r²SCAN+U predicts that Bi4Zn3Ni3O16 [P21/c] (remark: the magnetic order is undecided) has a net magnetic moment μ of 0.08 μB per atom. G0W0@r²SCAN predicts that 1T-IrTe2 has a G0W0 electron lifetime at 2 eV of 14.4 fs, a λ_IMFP of electrons at an energy of 2 eV (G0W0) of 8.2 nm, a λ_IMFP of electrons at an energy of 5 eV (G0W0) of 2.3 nm, a quasihole lifetime at 2 eV from one-shot GW of 3.8 fs and a G0W0 hole inelastic mean free path at 2 eV of 1.12 nm. DFT-r2SCAN predicts that ScCo3C [Pm-3m] has a shear modulus G of 92 GPa and an E of 236 GPa. DFT-r2SCAN predicts that Bi3Cu2Sb3O14 [R-3m] has a ρ_calc of 7.99 g/cm³, an E_hull (compound itself excluded from the hull) of 55 meV per atom, a cohesive energy per atom of 4.15 eV atom⁻¹ and an electronic density of states at the Fermi level N(E_F) of 0.09 per eV per atom. DFT-r2SCAN predicts that Ac3PbC [Pm-3m] has a shear modulus G of 35 GPa and an E of 86 GPa. r²SCAN+rVV10 gives Cu2SiTe2Se [Cc] a ρ_calc of 5.70 g/cm³, an E_hull (compound itself excluded from the hull) of 65 meV per atom and a cohesive energy per atom of 3.61 eV atom⁻¹. DFT-r2SCAN predicts that L21 Ru2MnGa has a mean atomic volume of 13.2 Å³/atom. DD-RSH-CAM with spin-orbit coupling gives MgSiAsP [I212121] a calculated E_g^dir − E_g (DD-RSH-CAM) of 0.00 eV. DFT-r2SCAN gives InO(OH) [Pmn21] a bulk modulus B_0 of 133 GPa. Experiment gives LuInO3 (P63cm) a density of 8.3 g/cm³. PBE0 gives LuInO3 [Ibca] a calculated smallest valence-to-conduction band separation at the same k-point of 4.31 eV, a ρ_calc of 8.27 g/cm³ and an E_hull (compound itself excluded from the hull) of 27 meV per atom. DFT-HSE06 predicts that AsPO5 [P212121] (remark: without LO-TO splitting) has a highest optical phonon frequency at Γ of 1206 cm^-1. DFT-r2SCAN gives MoSi2-type Ti2Zn [I4/mmm] a bulk modulus B_0 of 122 GPa. DFT-r2SCAN gives antiperovskite La3InN a formation energy per atom of -1.04 eV atom⁻¹. r²SCAN+rVV10 gives the (111) Au2S3 surface [Fdd2] a γ_surf of 0.18 J m-2. Experiment gives SnSe (orthorhombic GeS type, Pnma) a band gap of 0.9 eV. G0W0@r²SCAN gives β-SnSe [Cmcm] an onset of fast impact ionization (II) by conduction electrons in one-shot GW of 4.16 eV, a calculated E_g (G0W0, as used in the ionization rates) of 0.65 eV, an onset energy of fast impact ionization for holes (G0W0) of 3.8 eV and a G0W0 electron lifetime at 15 eV above the CBM of 0.48 fs. DFT-r2SCAN gives Sr5V3O12F [P63/m] a formation energy per atom of -3.23 eV atom⁻¹. r²SCAN+U predicts that PdMoO4 [P-1] has a bulk modulus B_0 of 102 GPa. DFT-r2SCAN gives the (01-15) Sc4BS3 surface [R-3m] a γ_surf of 0.76 J m-2. r²SCAN+U gives ZnCo3Fe8O16 [P1] a shear modulus G of 72 GPa and an E of 193 GPa. DFT-r2SCAN gives the (310) Ti3ON3 surface [I-43m] an E_vac − E_F of 3.77 eV. DFT-r2SCAN gives the (001) CuScAs2O7 surface [C2] a γ_surf of 0.45 J m-2. When Ni3Si (Pm-3m) is measured, the Young's modulus is 139.3 GPa. DFT-r2SCAN gives β1-Ni3Si a shear modulus G of 117 GPa and an E of 303 GPa. DFT-r2SCAN predicts that orthorhombic CrB has a maximum magnetic moment on an individual atom of 0.60 μB, a μ_0M_s of 0.00 T, an absolute DOS spin polarization at E_F of 0.00 % and an energy of the lowest non-ferromagnetic order relative to the ferromagnetic state of -8 meV per magnetic atom. AMSET without the carriers' screening of phonons (r²SCAN's bands fitted to HSE06's, with spin-orbit coupling) gives Cu2BeSnTe4 [I-4] a S (AMSET, n_e = 10¹⁹ cm⁻³, T = 600 K) of -323 μV K⁻¹, a Fröhlich scattering rate for electrons in the pristine material at 600 K of 20.5 per ps, a polar optical phonon (POP) fraction of intrinsic electron scattering at 600 K of 81 % and an electrical conductivity σ calculated with AMSET for 10¹⁹ cm⁻³ electron doping at 600 K of 213 S/cm.